{"formula": "rhombohedral indium gallium phosphide (In3GaP4)", "sg": "#160", "case": "-1% axial strain in the [0001] direction", "xc": "DFT (PBE)", "mean atomic volume [Å^3/atom]": 24.9}
{"formula": "NaNbO3", "sg": "R3m", "xc": "PET-MAD-S 1.6+D3(BJ) (machine-learned potential)", "mean atomic volume [Å^3/atom]": 12.3, "experiment": "NaNbO3 (Pbcm): volume = 11.89 Å³/atom (diffraction)"}
{"formula": "27R-SiC", "xc": "PET-OMAD-S (machine-learned potential)", "mean atomic volume [Å^3/atom]": 10.4, "experiment": "volume = 10.34 Å³/atom (27-layer polytype, diffraction)"}
{"formula": "trigonal In2Ga2As3Sb", "sg": "#156", "xc": "GFN1-xTB (tight binding)", "mean atomic volume [Å^3/atom]": 26.6}
{"formula": "zinc-blende GaN", "sg": "#216", "case": "at a pressure of 1.5 GPa", "xc": "rVV10", "mean atomic volume [Å^3/atom]": 11.8, "experiment": "GaN (P63mc) at ambient pressure: volume = 11.52 Å³/atom (diffraction)"}
{"formula": "gamma-P3N5", "case": "-2.4% biaxial strain parallel to (001)", "xc": "rSCAN", "mean atomic volume [Å^3/atom]": 8.9, "experiment": "unstrained P3N5 (Imm2): volume = 9.25 Å³/atom (diffraction)"}
{"formula": "orthorhombic RbPbI2Br", "sg": "#47", "case": "at a pressure of 6 GPa", "xc": "DFT (PBEsol)", "mean atomic volume [Å^3/atom]": 34.4}
{"formula": "tetragonal YSiGeTaO8", "sg": "#119", "xc": "DFT-LDA", "mean atomic volume [Å^3/atom]": 11.2}
{"formula": "tetragonal ScBN2", "sg": "#123", "xc": "DFT (PBE)", "mean atomic volume [Å^3/atom]": 9.4}
{"formula": "orthorhombic VSClBr", "sg": "#44", "xc": "PBE+D3(BJ)", "mean atomic volume [Å^3/atom]": 22.4}
{"formula": "rhombohedral indium gallium nitride (InGaN2)", "sg": "#160", "case": "+1% axial strain in the [0001] direction", "xc": "DFT (PBEsol)", "mean atomic volume [Å^3/atom]": 13.5}
{"formula": "rhombohedral Hf5C2N3", "sg": "#166", "case": "-4.5% biaxial strain parallel to (0001)", "xc": "SevenNet-l3i5 (machine-learned potential)", "mean atomic volume [Å^3/atom]": 11.4}
{"formula": "Te2MoO9", "sg": "P-3m1", "xc": "DFT (PBEsol)", "mean atomic volume [Å^3/atom]": 13.5}
{"formula": "trigonal MgAl2CGe", "sg": "#156", "case": "-2.4% axial strain in the [0001] direction", "xc": "DFT-LDA", "mean atomic volume [Å^3/atom]": 14.8}
{"formula": "trigonal scandium copper aluminum oxide (ScCu2AlO4)", "sg": "#149", "xc": "SevenNet-0 (machine-learned potential)", "mean atomic volume [Å^3/atom]": 11.6}
{"formula": "EuGe2-type BaSi2", "case": "at a pressure of 2 GPa", "xc": "DFT (PBEsol)", "mean atomic volume [Å^3/atom]": 23.8, "experiment": "BaSi2 (P-3m1) at ambient pressure: volume = 25.20 Å³/atom (diffraction)"}
{"formula": "hexagonal titanium rhenium silicide (TiReSi)", "sg": "#189", "case": "+2% axial strain in the [0001] direction", "xc": "r2SCAN meta-GGA", "mean atomic volume [Å^3/atom]": 14.4}
{"formula": "trigonal Mg6S5Se", "sg": "#156", "xc": "DFT-LDA", "mean atomic volume [Å^3/atom]": 22.4}
{"formula": "orthorhombic Mo-Ag compound MoAg", "sg": "#65", "case": "+1.2% axial strain in the [100] direction", "xc": "DFT (PBEsol)", "mean atomic volume [Å^3/atom]": 15.7}
{"formula": "rhombohedral sodium tantalum nitride (NaTaN2)", "sg": "#166", "case": "+1.5% biaxial strain parallel to (0001)", "xc": "DFT-LDA", "mean atomic volume [Å^3/atom]": 11.7}
{"formula": "stannite-type Cu2ZnGeTe4", "xc": "CHGNet 0.3.0 (machine-learned potential)", "mean atomic volume [Å^3/atom]": 28.0}
{"formula": "monoclinic SiMo4Ge7", "sg": "#6", "case": "+1% biaxial strain parallel to (001)", "xc": "r2SCAN meta-GGA", "mean atomic volume [Å^3/atom]": 15.8}
{"formula": "orthorhombic titanium tungsten oxide (TiWO5)", "sg": "#31", "case": "at a pressure of 15 GPa", "xc": "PET-MAD-S 1.6 (machine-learned potential)", "mean atomic volume [Å^3/atom]": 12.1}
{"formula": "hexagonal SiSn", "sg": "#186", "xc": "DFT (PBE)", "mean atomic volume [Å^3/atom]": 27.9}